Calculated properties

Within r²SCAN, BaSc2F8 [Cmmm, no. 65] is found to have a net spin moment of 0.0 μB/atom. Within r²SCAN, Ag2PbO2 [C2/c] is found to have a mean atomic volume of 18 Å³/atom. In experiments on Ag2PbO2 (C2/c), the volume is 17.30 Å³/atom (diffraction).